{"formula": "orthorhombic perovskite calcium zirconium oxide", "xc": "PBE0", "volume [Å³/atom]": 12.8, "measured": "volume 12.87 Å³/atom (diffraction)"}
{"formula": "MnFe3Nb8O24", "sg": "No. 3", "xc": "r2SCAN+U", "formation energy [eV/atom]": -2.75}
{"formula": "Ba4SI3", "sg": "P2/c", "xc": "r2SCAN+rVV10, for the best-conducting or the mean polarisation", "energy of the lowest plasmon for the best-conducting or the mean polarisation [eV]": 2.35}
{"formula": "(20-21)-oriented KNi2Ga9 surface", "sg": "No. 191", "case": "no spin", "xc": "r2SCAN", "surface energy [J/m2]": 0.72}
{"formula": "BaSrLuBiO6", "sg": "No. 4", "xc": "HSE06", "net magnetic moment [μB/atom]": 0.00}
{"formula": "La4GaSi3", "sg": "No. 25", "xc": "r2SCAN, with independent particles", "film's extinction coefficient k at 365 nm": 2.58, "film's refractive index n at 365 nm": 2.62}
{"formula": "CrB-type YGe", "sg": "Cmcm", "xc": "r2SCAN with the coupling to phonons", "Sommerfeld coefficient γ in r2SCAN, with any correction for spin-orbit coupling [mJ/(mol K²)]": 2.73}
{"formula": "BaHg2Sn2", "sg": "P4/nmm", "xc": "r2SCAN", "density [g/cm³]": 8.67, "energy above competing phases [meV/atom]": 23, "cohesive energy [eV/atom]": 2.32, "states at Fermi level [per eV per atom]": 0.36}
{"formula": "Ba4Sr8Ca", "sg": "No. 166", "xc": "r2SCAN+rVV10", "bulk modulus [GPa]": 11}
{"formula": "CdAu2O4", "sg": "I41/a", "xc": "r2SCAN+U", "computed least direct gap [eV]": 1.74}
{"formula": "V6MnGe", "sg": "No. 123", "xc": "r2SCAN", "density [g/cm³]": 6.88, "energy above competing phases [meV/atom]": 85, "cohesive energy [eV/atom]": 4.56, "states at Fermi level [per eV per atom]": 0.60}
{"formula": "Sr2CuAs2O8", "sg": "No. 12", "case": "temperature: 300", "xc": "HSE06", "remark": "without scattering by spins", "lattice thermal conductivity in its best direction at 300 K by the Boltzmann equation in HSE06 [W/(m K)]": 8.95, "mean lattice thermal conductivity with one isotope of each element at 300 K by the Boltzmann equation in HSE06 [W/(m K)]": 7.71, "lattice thermal conductivity along a at 300 K by the Boltzmann equation in HSE06 [W/(m K)]": 5.67, "lattice thermal conductivity along b at 300 K by the Boltzmann equation in HSE06 [W/(m K)]": 8.45, "lattice thermal conductivity along c at 300 K by the Boltzmann equation in HSE06 [W/(m K)]": 8.51}
{"formula": "Sc3GaO6", "sg": "No. 148", "xc": "derived from AMSET without the carriers' screening of phonons (r2SCAN's bands fitted to HSE06's, with spin-orbit coupling), and from the phonons' Boltzmann equation (r2SCAN)", "peak figure of merit with electrons at 900 K for the lattice scaled from 300 K": 0.055}
{"formula": "Ni2PdSi4", "sg": "R-3m", "xc": "r2SCAN", "London penetration depth without defects in r2SCAN, with any correction for spin-orbit coupling [nm]": 39, "coherence length without defects in r2SCAN, with any correction for spin-orbit coupling [nm]": 2090, "product of λ and the phonons' mean square energy in r2SCAN, with any correction for spin-orbit coupling [meV²]": 274, "logarithmic mean energy of the phonons that couple in r2SCAN, with any correction for spin-orbit coupling [meV]": 17.5}
{"formula": "TiTa3C4", "sg": "No. 221", "xc": "r2SCAN", "root-mean-square Fermi velocity [10⁵ m/s]": 8.68, "plasma frequency along a [eV]": 7.21, "plasma frequency along b [eV]": 7.21, "plasma frequency along c [eV]": 7.21}
{"formula": "UB12", "sg": "Fm-3m", "xc": "r2SCAN", "volume [Å³/atom]": 8.0, "measured": "volume 8.01 Å³/atom (diffraction)"}